Simulation summary

GGA-PBEsol gives Pb2SnSeTe2 [P3m1, No. 156] (remark: doubtful: the gap is so narrow that the bands may be inverted) a reciprocal of the direction-averaged inverse hole effective mass of 0.073 m0.

HSE gives Pd2Ag7 (10-10) [P-31m, No. 162] (4.3 Å thick film) (remark: doubtful) a D(E) averaged from about 0.2 eV below to about 0.2 eV above EF of 0.194 states/eV per atom.

GGA-PBEsol gives the (11-20) surface of RuB [P-6m2] (9.9 Å film) a D(E) averaged from about 0.2 eV below to about 0.2 eV above EF of 0.460 states/eV per atom.

rev-vdW-DF2 predicts that TaNbMo2S7Se [Cm] has an average volume per atom of 18.9 Å³ per atom.

SOGGA gives Mg2Y3In [P-3m1, No. 164] an average volume per atom of 25.9 Å³ per atom.

TASK gives InAl4PSb4 (100) [I-4, No. 82] (19.2 Å thick film) a valence band maximum below the vacuum level of 5.22 eV.

r2SCAN+SOC gives a neutral V vacancy in HfZrV4 [F-43m] (24-atom cell, from the pure elements) an energy of formation of 1.93 eV.

HSE predicts that the point defect Sb_Si (site 3 of 3) in Ti3Ta3Si4 [C2, No. 5] (1 of 12 replaced) has a D(E) averaged from about 0.4 eV below to about 0.4 eV above EF of 0.268 states/eV per atom.

GGA-PBEsol gives Ga3Al2P3Sb2 [Cm, No. 8] an average volume per atom of 23.5 Å³ per atom.

PET-OMAD-S (machine-learned potential) gives Mg2ZnN2 (100) [I4/mmm, No. 139] (9.4 Å thick film) a surface energy per unit area of 1.61 J/m2.

HSE gives a neutral Ge vacancy in La2AlGe2 [P4/mbm] (30-atom cell) a D(E) averaged from about 0.4 eV below to about 0.4 eV above EF of 0.404 states/eV per atom.

r²SCAN gives Pd5Au (010) [C2/m, No. 12] (8.3 Å thick film) an average nearest-neighbour interatomic distance of 2.712 Å, a slab thickness between the outermost nuclei of 6.803 Å and a minimum atomic pair distance r_min of 2.706 Å.

r²SCAN predicts that Ni2AgIn (10-10) [P-3m1, No. 164] (5.8 Å thick film) has a surface energy per unit area of 1.38 J/m2.

r²SCAN gives a slab cut parallel to the (11-20) plane of Ba4CaTe5 (~10 Å thick ({110} of the parent cubic lattice)) a valence band maximum below the vacuum level of 4.22 eV.

GGA-PBEsol gives the (11-20) surface of La3N2S [P-3m1] (9.5 Å film) a workfunction of 2.01 eV.

GGA-PBEsol gives Pd5Au2Zn2 (001) [C2/m, No. 12] (11.3 Å thick film) a D(E) averaged from about 0.2 eV below to about 0.2 eV above EF of 0.620 states/eV per atom.

HSE predicts that MnNiCu2 [I-4m2, No. 119] (remark: doubtful: it includes the strain energy of another functional's geometry) has a heat of formation of -0.06 eV atom⁻¹.

MVS predicts that RhAgTe4 (100) [P2/m, No. 10] (15.4 Å thick film) has a D(E) averaged from about 0.2 eV below to about 0.2 eV above EF of 0.284 states/eV per atom.

HSE predicts that the (001) surface of Rb4KF5 [I4/m] (11.1 Å film) has a CBM depth below vacuum of 0.50 eV.

GGA-PBEsol gives Si8C2Sn5Ge [I-42m, No. 121] an average volume per atom of 21.1 Å³ per atom.

TASK gives the point defect P_O (3-fold site) in YSeO3F [P2_1/c, No. 14] (1 of 12 replaced) (remark: doubtful) a calculated widest band gap in the vicinity of the Fermi level of 2.073 eV.

HSE gives the point defect Vac_Ti^0 (site 2 of 3) in Ti5Hf2C2N5 [C2/m, No. 12] (supercell of 42 atoms) a D(E) averaged from about 0.4 eV below to about 0.4 eV above EF of 0.215 states/eV per atom.

r2SCAN+rVV10 predicts that Ta substituting for Nb in NbRu2Pt [P4/mmm] (1 in 8) has a D(E) averaged from about 0.4 eV below to about 0.4 eV above EF of 0.716 states/eV per atom.

r2SCAN+D3(BJ)-ATM gives the point defect Se_As (site 4 of 4) in In7GaAs4Sb4 [Pm, No. 6] (1 of 8 replaced) (remark: doubtful) a substitution energy of -0.25 eV.

GGA-PBEsol predicts that EuF3 [Pnma] has an average volume per atom of 12.5 Å³ per atom. In the lab, it shows a volume of 12.74 Å³/atom (diffraction).

PBEsol+DMFT predicts that CrIr3 [Pm-3m, No. 221] has a largest long-lived d-shell local moment in the paramagnetic state of 0.998 μB and a largest instantaneous d-electron local moment of 2.252 μB.

GGA-PBEsol predicts that SrScAgSeTe2 (010) [Cmcm, No. 63] (14.1 Å thick film) has a valence band maximum below the vacuum level of 3.04 eV.

GGA-PBEsol predicts that SrAu2SnSe4 (010) [I222, No. 23] (19.7 Å thick film) has a CBM depth below vacuum of 4.33 eV.

PET-OMat-S (machine-learned potential) gives the point defect Si_Ru^0 (site 1 of 3) in Ta2Ru3Si2 [R3m, No. 160] (28-atom cell, chemical potentials of the pure elements) an energy of formation of 3.02 eV.

HSE12 gives Ir3Si2 (11-20) [P-3m1, No. 164] (6.0 Å thick film) a workfunction of 4.97 eV.

HSE gives Y2SnC (11-20) [R-3m, No. 166] (7.2 Å thick film) a workfunction of 2.16 eV.

sX-LDA gives Cs4RhO4 [I4/m, No. 87] (remark: not the ground state) a net spin moment of 0.33 μB per atom.